Calculated properties

Task: estimate the r2SCAN+rVV10 result for Nd3Se4 (I-43d).
Answer: energy of formation -2.18 eV/atom

Task: estimate the r2SCAN result for ReMnRa2O6 (P-6m2).
Answer: net moment 0.00 μB/atom

Task: estimate the r2SCAN result for Co2SrNaF7 (Imma).
Answer: net moment 0.00 μB/atom

Task: estimate the r2SCAN result for Cd4Pd5Gd (P4/m).
Answer: volume 17.8 Å³/atom

Task: estimate the HSE06 result for LuKTe2 (R-3m).
Answer: computed band gap 2.01 eV

Task: estimate the PBE result for MnFeCo (Pnma).
Answer: net moment 2.19 μB/atom

Q: What does r2SCAN give for Ni3Ca2 (P-3m1)?
A: The volume is 22.2 Å³/atom.

Task: estimate the r2SCANh result for lutetium oxide hydroxide (LuO(OH)) (P2_1/m).
Answer: volume 10.3 Å³/atom

Q: What does r2SCAN+rVV10 give for O3-sodium cobalt oxide (R-3m)?
A: The volume is 9.2 Å³/atom.

Task: estimate the r2SCAN+U result for VNiO3 (P-1).
Answer: density 5.32 g/cm³

Task: estimate the r2SCAN result for PdMnF5 (P-1).
Answer: density 4.48 g/cm³, energy above competing phases 59 meV/atom and cohesive energy 3.85 eV/atom

Q: What does r2SCAN give for AuAgBr4 (C2/c)?
A: The electronic permittivity by r2SCAN is 7.45.

Task: estimate the r2SCAN result for Mn4Co8Sn3Sb (Pm-3m).
Answer: net moment 1.33 μB/atom
In experiments on Co2MnSn0.75Sb0.25 (alloy, Fm-3m), the saturation moment per atom is 1.265 μB (5 K, SQUID).

Q: What does r2SCAN+rVV10 give for lead(II) oxalate (PbC2O4) (P-1)?
A: The volume is 12.8 Å³/atom.

Q: What does PBE give for AgDySb2 (P4/nmm)?
A: The energy of formation is -0.62 eV/atom.

Q: What does PBE give for ordered Ta0.5Nb0.5B (Pmc2_1)?
A: The energy of formation is -0.81 eV/atom.

Q: What does r2SCAN+rVV10 give for Bi2YLiK2 (P-4m2)?
A: The volume is 35.1 Å³/atom.

Task: estimate the r2SCAN+rVV10 result for lithium yttrium borohydride (LiY(BH4)4) (P-42m).
Answer: computed band gap 6.03 eV

Task: estimate the r2SCAN+U+rVV10 result for LiTi2Cl6 (R3) (remark: the magnetic order is undecided).
Answer: lead of parallel spins over the best other order 0.0 meV per magnetic atom

Task: estimate the DD-r2SCANH with spin-orbit coupling result for K4Te2CO3 (P-3m1).
Answer: computed band gap 2.85 eV

Q: What does r2SCAN give for Al2Ba (I4_1/amd)?
A: The net moment is 0.28 μB/atom.

Q: What does r2SCAN give for Sn4Rh (Im-3m)?
A: The energy of formation is 0.04 eV/atom.

Q: What does r2SCAN give for Tc2N (P63/mmc)?
A: The energy of formation is -0.21 eV/atom.

Q: What does r2SCAN give for ErNaS2 (R-3m)?
A: The energy of formation is -2.16 eV/atom.

Q: What does r2SCAN give for NiCoFe2 (Fm-3m)?
A: The density is 8.29 g/cm³, the cohesive energy is 4.75 eV/atom and the states at Fermi level is 1.286 per eV per atom.

Q: What does an optimally tuned hybrid (PBE-based) give for ordered Rb0.5K0.5Br (Fm-3m)?
A: The tuned share of exact exchange at short range is 49.8 % and the spread of the Wannier function that it's tuned on is 1.87 Å².

Task: estimate the PBE result for AuTeI (P21/c).
Answer: net moment 0.00 μB/atom

Q: What does r2SCAN give for PbMgBa (P4/nmm)?
A: The energy of formation is -0.65 eV/atom.

Task: estimate the r2SCAN+rVV10 result for PbEuSr2O (P4/mmm).
Answer: shear modulus 40.7 GPa and Young's modulus 96 GPa

Task: estimate the r2SCAN+rVV10 result for Hg5TlBr11 (C2/m).
Answer: net moment 0.00 μB/atom

Q: What does r2SCAN give for RuCrLaSrO6 (P2_1)?
A: The density is 6.60 g/cm³, the energy above competing phases is 10 meV/atom and the cohesive energy is 5.86 eV/atom.

Task: estimate the r2SCAN result for TaCoP (Pnma).
Answer: bulk modulus 265 GPa